compound & space group & system & method & remark & result & observed \\
\hline
LuZnNO & P4/mmm, tetragonal & - & M06-SX & - & computed smallest direct gap 1.590 eV & - \\
SrB2HfO6 & R-3c & - & AM05 & - & computed band gap Eg 5.27 eV & - \\
CdSn3S4 & P4/mmm & - & PBEsol & - & frequency of the lowest Γ-point optical mode (negative values denote imaginary frequencies) 23.39 cm-1 & - \\
CaAgCuSi2 & I-4m2 & at 6 GPa & PET-MAD-S 1.6 (machine-learned potential) & - & volume per atom 16.6 A^3/atom & - \\
Cu₃Al & Pmm2, orthorhombic & - & LDA & - & density of states within about 0.2 eV of the Fermi energy 0.276 states/eV per atom; mean Fermi velocity ⟨vF⟩ 9.319 10⁵ m/s & - \\
Cd₄HgS₃Te₂ & R3m, rhombohedral & - & PBEsol & - & Hill shear modulus 14.96 GPa; aggregate Young's modulus Y (VRH) 40.82 GPa; c11 74.66 GPa; c12 39.87 GPa; c13 35.04 GPa; c33 82.26 GPa & - \\
LaPt₃Al₂ & P6/mmm, hexagonal & +2.25% shear deformation between [0001] and [112̄0] & r2SCAN & - & computed band gap Eg 0.00 eV & - \\
RbMgH2F & P4/mmm & +1.5% uniaxial strain along [110] & r2SCAN & - & a 4.110 Å; c-axis length 4.081 Å; ρ_calc 3.151 g/cm^3; mean nearest-neighbour (NN) spacing 2.215 Å; shortest F nearest-neighbour distance 2.040 Å; longest F–X distance (X = first-shell neighbor) 2.040 Å & - \\
Pb₂NiF₆ & P3̄, trigonal & cell parameters taken from Sn₂NiF₆ & SCAN0 & - & computed band gap Eg 6.82 eV & - \\
chalcopyrite AgAlTe₂ & - & - & PBEsol & - & heat of formation -0.30 eV atom⁻¹ & - \\
Sc₃LiIn₃Si₂ & P6̄2m, hexagonal & cell parameters taken from Sc₃CuIn₃Si₂ & PBEsol & - & basal-plane ρe-ph at 300 K 31.92 μΩ-cm; ρc (phonon-limited, 300 K) 39.57 μΩ-cm; electron-phonon coupling strength λ 0.323; 300 K electron mean free path 6.353 nm & - \\
MgBePb₂As₄ & I4̄, tetragonal & - & r2SCAN & - & frequency of the lowest Γ-point optical mode (negative values denote imaginary frequencies) 52.56 cm-1 & - \\
LuCu₂ & Fd3̄m, cubic & - & PBEsol & - & bulk modulus K 109 GPa & - \\
CdCu₂Zn₄ & I4/mmm, tetragonal & - & PBEsol & without LO-TO splitting & highest phonon wavenumber at q = 0 (without LO–TO splitting) 263 cm-1 & - \\
Y3PtAl3Si2 & P-62m & - & r2SCAN+rVV10 & - & heat of formation -0.96 eV atom⁻¹ & - \\
NaLiAgAs & F4̄3m, cubic & - & TASK & - & conduction-band effective mass 0.07 m_e & - \\
Au₃Cu₂In & P6̄m2, hexagonal & - & r2SCAN & - & volume per atom 16.5 A^3/atom & - \\
VPt & P4/mmm & - & PET-OMAD-S (machine-learned potential) & - & θD^el 446.1 K & - \\
CaLiYIn & F4̄3m, cubic & cell parameters taken from CaLiScIn & HSE12s+SOC & - & density of states within about 0.2 eV of the Fermi energy 0.504 states/eV per atom; mean Fermi velocity ⟨vF⟩ 4.407 10⁵ m/s & - \\
CaAl₂S₄ & I422, tetragonal & - & DD-RSH-CAM & - & computed band gap Eg 5.35 eV & CaAl2S4 (Fddd): optical gap 4.83 eV (at 13 K, by optical absorption, on a single crystal) \\
Au₂GeSb & R3m, rhombohedral & - & PBEsol & - & bulk modulus K 94 GPa & - \\
ScTlSe₂ & P6₃/mmc, hexagonal & - & r2SCAN & - & hole eff. mass (directional harmonic avg.) 0.269 m_e & - \\
HfSTe & P3̄m1, trigonal & - & rVV10 & without LO-TO splitting & highest phonon wavenumber at q = 0 (without LO–TO splitting) 291 cm-1 & - \\
WPtRu & P4/nmm, tetragonal & cell parameters taken from WPtCu & PBEsol & - & room-temperature resistivity 18.5 μΩ-cm & - \\
Al5As4Sb & I-4m2 & - & r2SCAN & doubtful & conduction-band effective mass 0.35 m_e & - \\
Al₆As₅N & P31m, trigonal & - & LAK & doubtful: it includes the strain energy of another functional's geometry & heat of formation -0.62 eV atom⁻¹ & - \\
Au3Ag2 & C2/m & +2.4% biaxial strain in the (001) plane & HSE06 & - & computed band gap Eg 0.00 eV & - \\
NaBaAgSnS₄ & I4̄, tetragonal & at 1 GPa & r2SCAN+D3(BJ) & - & volume per atom 24.8 A^3/atom & - \\
Ca₂Ag₆AlGa₃ & P6̄m2, hexagonal & - & PBEsol & - & ρ_calc 6.912 g/cm^3; mean nearest-neighbour (NN) spacing 2.761 Å; a 5.610 Å; c-axis length 8.491 Å; average distance from the Ca site to its 18 nearest neighbors 3.425 Å & - \\
Hf₂WPd & P4/mmm, tetragonal & [110] axis strained uniaxially by +3% & rev-vdW-DF2 & - & density of states within about 0.2 eV of the Fermi energy 0.708 states/eV per atom; mean Fermi velocity ⟨vF⟩ 4.229 10⁵ m/s; ΔE vs. the undeformed cell 9.437 meV per atom; axial stress under uniaxial loading (tensile positive) 5.263 GPa & - \\
LuAgOSe & P4/nmm & - & PBEsol & - & volume per atom 17.1 A^3/atom & - \\
CuPt4 & I4/m & +1.6% biaxial strain in the (001) plane, other dimensions held & MEAM (force field) & - & frequency of the lowest Γ-point optical mode (negative values denote imaginary frequencies) 91.98 cm-1 & - \\